Task: estimate the MACE-MPA-0+D3(BJ) (machine-learned potential) result for β-CuI (No. 186) (remark: without LO-TO splitting).
Answer: highest zone-center phonon frequency 152 cm-1
In experiments on CuI (zinc blende (gamma), F-43m), the highest zone-centre phonon is 133.3 cm⁻¹ (single crystal, 10 K, first-order Raman scattering).

Q: What does GFN1-xTB (tight binding) give for 1T-PtS<sub>2</sub> (remark: doubtful: it relaxed to a cell whose proportions differ from the given one's by over 8%; without LO-TO splitting)?
A: The highest zone-center phonon frequency is 256 cm-1.
Experimentally, PtS2 (P-3m1) has a highest zone-centre phonon of 343 cm⁻¹ (film, Raman).

Task: estimate the GGA-PBEsol result for an isolated sheet of MgI<sub>2</sub> (remark: without LO-TO splitting).
Answer: highest zone-center phonon frequency 291 cm-1

Task: estimate the Stillinger-Weber (force field) result for Cd<sub>2</sub>SSe (No. 156) (remark: without LO-TO splitting).
Answer: highest zone-center phonon frequency 363 cm-1

Q: What does PET-OMat-S (machine-learned potential) give for Al<sub>3</sub>PAs<sub>2</sub> (No. 119) (remark: without LO-TO splitting)?
A: The highest zone-center phonon frequency is 418 cm-1.

Q: What does PET-MAD-S 1.6 (machine-learned potential) give for TaSi<sub>5</sub>C<sub>6</sub> (No. 156) (remark: without LO-TO splitting)?
A: The highest zone-center phonon frequency is 878 cm-1.

Task: estimate the PET-OMAD-S (machine-learned potential) result for Ge<sub>3</sub>Si (No. 164) (+2% (11-20) biaxial strain) (remark: without LO-TO splitting).
Answer: highest zone-center phonon frequency 376 cm-1

Q: What does PET-OMat-S (machine-learned potential) give for HfSi<sub>3</sub>C<sub>3</sub>Sn (No. 8) (remark: without LO-TO splitting)?
A: The highest zone-center phonon frequency is 798 cm-1.

Task: estimate the PET-MAD-S 1.6 (machine-learned potential) result for InAlSb<sub>2</sub> (No. 156) (remark: without LO-TO splitting).
Answer: highest zone-center phonon frequency 310 cm-1

Task: estimate the GGA-PBE result for CaCl<sub>2</sub> (No. 225) (remark: without LO-TO splitting).
Answer: highest zone-center phonon frequency 186 cm-1

Q: What does GFN1-xTB (tight binding) give for cubic TiS<sub>2</sub> (No. 227) (+1.5% (001) biaxial strain) (remark: without LO-TO splitting)?
A: The highest zone-center phonon frequency is 330 cm-1.

Task: estimate the GGA-PBEsol result for Zn2SSe (P-4m2) (remark: without LO-TO splitting).
Answer: highest zone-center phonon frequency 286 cm-1

Q: What does SevenNet-0 (machine-learned potential) give for CdTi2SnO6 (R3) (remark: without LO-TO splitting)?
A: The highest zone-center phonon frequency is 634 cm-1.

Task: estimate the PBEsol+D3(BJ) result for GaAl<sub>2</sub>As<sub>3</sub> (No. 119) (uniaxial [001] strain of +2%) (remark: without LO-TO splitting).
Answer: highest zone-center phonon frequency 395 cm-1

Q: What does GGA-PBE give for GaAl2PAs2 (I-4m2) (+2% biaxial strain in the (001) plane) (remark: without LO-TO splitting)?
A: The highest zone-center phonon frequency is 391 cm-1.

Task: estimate the PET-MAD-S 1.6+D3(BJ) (machine-learned potential) result for W<sub>4</sub>Se<sub>7</sub>Te (No. 156) (-3.6% (0001) biaxial strain) (remark: without LO-TO splitting).
Answer: highest zone-center phonon frequency 320 cm-1

Task: estimate the SevenNet-l3i5 (machine-learned potential) result for Ba2CrReO6 (Fm-3m) (remark: without LO-TO splitting).
Answer: highest zone-center phonon frequency 642 cm-1

Task: estimate the SevenNet-l3i5 (machine-learned potential) result for HfZr<sub>2</sub>TiN<sub>4</sub> (No. 25) (remark: without LO-TO splitting).
Answer: highest zone-center phonon frequency 538 cm-1

Task: estimate the PET-OMat-S (machine-learned potential) result for FePtB<sub>2</sub> (No. 74) (remark: without LO-TO splitting).
Answer: highest zone-center phonon frequency 672 cm-1

Task: estimate the PET-OMAD-S+D3(BJ) (machine-learned potential) result for AgCuS (No. 63) (remark: doubtful: it relaxed to a cell whose proportions differ from the given one's by over 8%; without LO-TO splitting).
Answer: highest zone-center phonon frequency 318 cm-1

Q: What does PET-OMat-S+D3(BJ) (machine-learned potential) give for In<sub>2</sub>GaAs<sub>3</sub> (No. 156) (+3% (0001) biaxial strain) (remark: without LO-TO splitting)?
A: The highest zone-center phonon frequency is 239 cm-1.

Q: What does PBEsol+D3(BJ) give for InTe (No. 194) (-1.2% (0001) biaxial strain) (remark: without LO-TO splitting)?
A: The highest zone-center phonon frequency is 221 cm-1.

Task: estimate the revPBE+D3(BJ) result for AgLiO (No. 123) (at p = 2.5 GPa) (remark: without LO-TO splitting).
Answer: highest zone-center phonon frequency 594 cm-1

Task: estimate the MACE-MPA-0 (machine-learned potential) result for Lu<sub>2</sub>SSe<sub>2</sub> (No. 187) (remark: without LO-TO splitting).
Answer: highest zone-center phonon frequency 353 cm-1

Task: estimate the PBE+D3(BJ) result for ZrPtS<sub>2</sub>Se<sub>2</sub> (No. 6) (remark: without LO-TO splitting).
Answer: highest zone-center phonon frequency 337 cm-1

Task: estimate the PET-OMAD-S (machine-learned potential) result for KLaAl<sub>2</sub>As<sub>2</sub> (No. 6) (remark: without LO-TO splitting).
Answer: highest zone-center phonon frequency 330 cm-1

Q: What does SevenNet-l3i5 (machine-learned potential) give for Sc<sub>2</sub>InGaO<sub>6</sub> (No. 146) (remark: without LO-TO splitting)?
A: The highest zone-center phonon frequency is 616 cm-1.

Q: What does LDA give for MgCdSe<sub>2</sub> (No. 160) (remark: without LO-TO splitting)?
A: The highest zone-center phonon frequency is 296 cm-1.

Task: estimate the GFN1-xTB (tight binding) result for WMoS4 (P-6m2) (+1.5% biaxial strain in the (0001) plane) (remark: doubtful: it relaxed to a cell whose proportions differ from the given one's by over 8%; without LO-TO splitting).
Answer: highest zone-center phonon frequency 435 cm-1

Q: What does GGA-PBEsol give for Ba2PCl (R-3m) (+1.6% uniaxial strain along [11-20]) (remark: without LO-TO splitting)?
A: The highest zone-center phonon frequency is 218 cm-1.

Q: What does MACE-MPA-0 (machine-learned potential) give for In4Al2NSb5 (P3m1) (remark: without LO-TO splitting)?
A: The highest zone-center phonon frequency is 672 cm-1.

Task: estimate the PET-OMat-S (machine-learned potential) result for In<sub>2</sub>AlP<sub>2</sub>Sb (No. 44) (with the lattice vectors of In<sub>2</sub>AlAs<sub>2</sub>Sb) (remark: without LO-TO splitting).
Answer: highest zone-center phonon frequency 326 cm-1